crystal & symmetry & theory & computed E$_{gap}$ [eV] & lab value \\
\hline
TlCuS & P4/nmm & r2SCAN & 0.39 & - \\
RhRbTe$_{2}$ & P6$_{3}$/mmc & r2SCAN+rVV10 & 0.73 & - \\
Lu$_{2}$Sn$_{2}$O$_{7}$ (lutetium stannate) & Fd$\bar{3}$m & HSE06 & 4.42 & - \\
MgCd3Si4P8 & C2 & HSEsol & 1.89 & - \\
V$_{4}$Nb$_{5}$O$_{12}$ & Pm & r2SCAN+U & 0.00 & - \\
Na$_{2}$LaAgB$_{2}$O$_{6}$ & P2$_{1}$/c & HSE06 & 3.99 & - \\
AlCu$_{2}$Yb & P6$_{3}$/mmc & r2SCAN & 0.00 & - \\
SrK$_{2}$As$_{6}$ & Pa$\bar{3}$ & HSE06 & 0.33 & - \\
PdBi$_{2}$GeSb$_{2}$O$_{12}$ & P312 & r2SCAN+rVV10 & 1.63 & - \\
RbSb$_{2}$O$_{8}$P & C2/c & G0W0 with spin-orbit coupling & 5.30 & - \\
Ag$_{3}$Mg$_{4}$NaSb$_{4}$ & P$\bar{4}$3m & HSE06 & 0.15 & - \\
InAg$_{2}$BTe$_{4}$ & I$\bar{4}$ & HSE06 & 1.48 & - \\
Mg5SiSb2 & R-3m & HSE06 & 0.64 & - \\
SrCs$_{3}$SiS$_{4}$I & P2$_{1}$/c & DD-RSH-CAM with spin-orbit coupling & 5.39 & - \\
PtTl$_{2}$As$_{4}$Se$_{8}$ & P$\bar{1}$ & HSE06 & 1.44 & - \\
K2ZnMo2O8 & P-4 & HSE06 & 5.43 & - \\
ZnSiS$_{3}$ & C222$_{1}$ & HSE06 & 4.16 & - \\
PdMnMg & P4/mmm & r2SCAN & 0.00 & - \\
AgBSe$_{2}$ & I$\bar{4}$2d & HSE06 & 2.62 & - \\
Nb$_{2}$MgO$_{4}$ & Pnnm & G0W0 with spin-orbit coupling & 2.22 & - \\
Ti$_{2}$PoO$_{6}$ & P$\bar{1}$ & r2SCANh & 3.62 & - \\
WS$_{2}$ (tungsten disulfide) & P31m & DD-RSH-CAM with spin-orbit coupling & 0.73 & WS2 (2H, P63/mmc): band gap 1.35 eV \\
Be$_{4}$Si$_{11}$H$_{21}$ & P$\bar{1}$ & HSE06 & 3.12 & - \\
Mn$_{3}$GeO$_{8}$ & Pm & HSE06 & 3.12 & - \\